{"formula": "H in Cu with 2 ppm of Ca impurities at 150 °C", "xc": "PBE", "migration barrier height [eV]": 0.355, "binding energy of the trapping center [eV]": 0.180}
{"formula": "HoNiCuSi2", "sg": "P4/nmm", "xc": "r2SCAN", "density [g cm⁻³]": 7.62, "energy relative to competing phases [meV per atom]": -3, "N(EF) [per eV per atom]": 0.37}
{"formula": "Ba2PtGe3", "sg": "P6/mmm", "xc": "r2SCAN", "formation energy from the elements [eV atom⁻¹]": -0.81}
{"formula": "Na4Pt2B", "sg": "I4/mmm", "xc": "r2SCAN", "magnetic moment [μB/atom]": 0.00}
{"formula": "SrCaSn", "sg": "Pnma", "xc": "r2SCAN", "density [g cm⁻³]": 3.90, "energy relative to competing phases [meV per atom]": -36, "cohesion energy [eV atom⁻¹]": 3.19}
{"formula": "Sr2WO5", "sg": "Pnma", "xc": "r2SCAN", "equilibrium crystal shape (ECS) elongation": 1.29, "flatness of the equilibrium crystal habit": 1.11, "proportion of the equilibrium particle surface occupied by the dominant facet type [%]": 39, "weighted surface energy of the Wulff shape [J/m²]": 0.76, "E_f of a 5 nm nanoparticle [eV atom⁻¹]": -2.872, "sphericity of the Wulff shape": 0.91}
{"formula": "Cs20K6Si6O25", "sg": "R3", "xc": "r2SCAN", "density [g cm⁻³]": 4.07, "energy relative to competing phases [meV per atom]": 38, "cohesion energy [eV atom⁻¹]": 4.13}
{"formula": "YBiO3", "sg": "R-3", "case": "(0001) surface", "xc": "r2SCAN+D4", "ionization energy [eV]": 4.71}
{"formula": "lithium monoboride", "sg": "R-3m", "xc": "r2SCAN+rVV10", "energy barrier for interlayer sliding [meV/Å²]": 0.82, "sliding energy barrier (higher value if there are two interlayer gaps) [meV/Å²]": 0.82}
{"formula": "Ru2Pd2Pt", "sg": "P-3m1", "xc": "r2SCAN", "magnetic moment [μB/atom]": 0.00}
{"formula": "RaBeSe2", "sg": "C2/m", "case": "(310) surface", "xc": "r2SCAN+rVV10", "remark": "perhaps lowered by a distortion", "surface energy σ [J/m²]": 0.39}
{"formula": "TlPb2Cl7", "sg": "C2/m", "case": "(100) surface", "xc": "r2SCAN+rVV10", "ionization energy [eV]": 7.95}
{"formula": "Mg2Hg", "sg": "Pnma", "xc": "r2SCAN", "density [g cm⁻³]": 6.60, "energy relative to competing phases [meV per atom]": -12, "cohesion energy [eV atom⁻¹]": 1.52, "N(EF) [per eV per atom]": 0.34}
{"formula": "CN/I-modified Si(111) (θ_CN = 2/3, θ_I = 1/3)", "xc": "PBEsol", "remark": "counted from the hydrogen-terminated face", "induced surface stress [N/m]": -0.330}
{"formula": "Mg2PdAg", "sg": "Fm-3m", "xc": "r2SCAN", "V/N [A^3/atom]": 16.8}
{"formula": "ZnRhF5", "sg": "C2/c", "xc": "PET-OMat, on slabs that it relaxed and DFT didn't", "mean surface energy γ of the equilibrium morphology, with slab geometries optimised by an ML potential alone [J/m²]": 0.50, "area fraction of the dominant facet family in the Wulff shape (slabs relaxed by MLIP only) [%]": 33, "equilibrium morphology flatness (slabs optimized with a machine-learning force field alone)": 1.06, "elongation of the equilibrium crystal habit, based on surface slabs optimised with a machine-learned potential alone": 1.13, "equilibrium morphology sphericity from slabs optimized solely with a machine learning force field": 0.92}
{"formula": "CaMg2Cl6", "sg": "R-3", "case": "(0001) surface", "xc": "r2SCAN+rVV10", "ionization energy [eV]": 8.41}
{"formula": "rocksalt scandium arsenide", "case": "(100) surface", "xc": "PBE", "vacuum work function [eV]": 4.34}
{"formula": "Th2CN", "sg": "I4_1/amd", "case": "(100) surface", "xc": "PBE", "surface energy σ [J/m²]": 0.94}
{"formula": "ReSiN3", "sg": "P-3m1", "case": "(0001) surface", "xc": "r2SCAN+rVV10", "vacuum work function [eV]": 3.42}
{"formula": "C11b Ti2Pd", "measured": "volume 16.00 Å³/atom (diffraction)", "xc": "r2SCAN+rVV10", "V/N [A^3/atom]": 15.8}
{"formula": "CsW2As2", "sg": "I4/mmm", "xc": "r2SCAN", "V/N [A^3/atom]": 24.5}
{"formula": "AlIn3Sb4 under +1.4% strain", "xc": "PBEsol", "excess energy over the binary phases [meV per atom]": 4.7}
{"formula": "Si host + 2 Al + 1 As − 1 Si (q = +2, config. 443689)", "xc": "PBEsol", "relative energy (starting structure = 0) [eV]": -1.03}